DFT results

HSE06 gives Yb₂NiPdSb₂ (space group P4̄m2, no. 115) (remark: 4f moments left out) a density of states within about 0.2 eV of the Fermi level of 0.532 states/eV per atom and a largest spin moment on one atom of 0.001 μB.
r2SCAN predicts that PtCoO₂ (space group R3̄m, no. 166) (+1.12% shear strain between [1-100] and [0001]) has a density of states within about 0.2 eV of the Fermi level of 0.118 states/eV per atom, an energy relative to the unstrained cell of 0.345 meV/atom and a shear stress of 0.964 GPa.
r2SCAN+rVV10 predicts that Ti₅Fe₄Ni (space group P4/mmm, no. 123) has a density of states within about 0.2 eV of the Fermi level of 0.661 states/eV per atom.
LDA gives CrB-type niobium monoboride (-2% uniaxial strain along [100]) a density of states within about 0.2 eV of the Fermi level of 0.244 states/eV per atom and a mean Fermi velocity of 6.003 10⁵ m/s.
PBEsol gives Heusler Co₂MnGa (+3.6% biaxial strain in the (001) plane) a density of states within about 0.2 eV of the Fermi level of 0.707 states/eV per atom, a mean Fermi velocity of 1.741 10⁵ m/s, a spin polarisation near the Fermi level of 60.14 %, a largest spin moment on one atom of 2.661 μB, an energy relative to the unstrained cell of 20.97 meV/atom and a mean in-plane stress, positive in tension of 8.658 GPa. As measured, unstrained Co2MnGa (L21, Fm-3m) has an ordered moment of 3 μB (for Mn).
HISS+SOC gives ZrTl₂Ga (space group I4/mmm, no. 139) a density of states within about 0.2 eV of the Fermi level of 0.265 states/eV per atom and a mean Fermi velocity of 8.357 10⁵ m/s.
BEEF-vdW predicts that Ge₅Si₄C (space group Imm2, no. 44) (+1% biaxial strain in the (001) plane) has a density of states within about 0.2 eV of the Fermi level of 0.072 states/eV per atom.
PBEsol predicts that MnFePd₂Ni₄ (space group P4/mmm, no. 123) (+0.5% biaxial strain in the (001) plane) has a density of states within about 0.2 eV of the Fermi level of 0.701 states/eV per atom, a spin polarisation near the Fermi level of -39.60 %, a largest spin moment on one atom of 3.437 μB, an energy relative to the unstrained cell of 0.373 meV/atom and a mean in-plane stress, positive in tension of 1.273 GPa.
optPBE-vdW gives Hg₉Li (space group Pmmm, no. 47) (on the lattice of Ag9Li) (remark: doubtful) a density of states within about 0.2 eV of the Fermi level of 0.293 states/eV per atom.
PBEsol predicts that Pd₅PbAs (space group P4/mmm, no. 123) (on the lattice of Pd5PbP) has a density of states within about 0.2 eV of the Fermi level of 0.413 states/eV per atom.
MS0 predicts that V₄GaPb (space group P4/mmm, no. 123) has a density of states within about 0.2 eV of the Fermi level of 0.579 states/eV per atom.
MS-PBEl predicts that Au₂SnSb (space group P4/mmm, no. 123) (+0.8% uniaxial strain along [110]) has a density of states within about 0.2 eV of the Fermi level of 0.434 states/eV per atom, a mean Fermi velocity of 11.69 10⁵ m/s, an energy relative to the unstrained cell of 0.772 meV/atom and a uniaxial stress, positive in tension of 1.332 GPa.
LDA gives NbSnS4 (space group P2/m) a density of states within about 0.2 eV of the Fermi level of 0.461 states/eV per atom.
r2SCAN+rVV10 gives Zr₂Ni₄GaSb (space group P3̄m1, no. 164) (-1% uniaxial strain along [1-100]) a density of states within about 0.2 eV of the Fermi level of 0.503 states/eV per atom.
PBEsol+SOC gives GdPd2In3 (space group P6/mmm) a density of states within about 0.2 eV of the Fermi level of 0.763 states/eV per atom, a largest spin moment on one atom of 6.738 μB and a largest orbital moment on one atom, in size of 0.134 μB.
optB88-vdW gives HfZrN₂ (space group P6̄m2, no. 187) (started as P-6m2) a density of states within about 0.2 eV of the Fermi level of 0.270 states/eV per atom.
PBEsol predicts that Y₃C₂ (space group R3̄m, no. 166) (at 0.5 GPa) has a density of states within about 0.2 eV of the Fermi level of 0.383 states/eV per atom.
HISS predicts that alpha-tungsten monocarbide has a density of states within about 0.2 eV of the Fermi level of 0.067 states/eV per atom, a shear modulus (Hill average) of 345.6 GPa, a Young's modulus (Hill average) of 826.0 GPa, an elastic constant C11 of 842.2 GPa, an elastic constant C12 of 266.8 GPa and an elastic constant C13 of 177.4 GPa. In experiments on it, the shear modulus is 282 GPa (hexagonal), the Young's modulus is 710 GPa, the C11 is 720 GPa (single crystal, ultrasonic pulse-echo), the C12 is 254 GPa (single crystal, ultrasonic pulse-echo) and the C13 is 267 GPa (single crystal).
PBEsol+SOC gives RhPtAgAl (space group F4̄3m, no. 216) a density of states within about 0.2 eV of the Fermi level of 0.680 states/eV per atom.
PBEsol gives BaSrMg2Si2 (space group P4mm) a density of states within about 0.2 eV of the Fermi level of 0.100 states/eV per atom.
HISS predicts that Mn₂AlPt (space group P4/mmm, no. 123) (remark: not the ground state) has a density of states within about 0.2 eV of the Fermi level of 0.392 states/eV per atom, a spin polarisation near the Fermi level of -21.81 %, an elastic constant C11 of 94.78 GPa, an elastic constant C12 of 98.75 GPa, an elastic constant C13 of 94.73 GPa and an elastic constant C33 of 186.4 GPa.
LDA predicts that Nb3W2Mo3 (space group Immm) has a density of states within about 0.2 eV of the Fermi level of 0.468 states/eV per atom.
optB86b-vdW gives MgZnPt₃Si (space group R3m, no. 160) (remark: doubtful) a density of states within about 0.2 eV of the Fermi level of 0.187 states/eV per atom.
HSE06 predicts that NbHf2Se2Te4 (space group P3m1) (on the lattice of NbMo2Se2Te4) has a density of states within about 0.2 eV of the Fermi level of 0.598 states/eV per atom.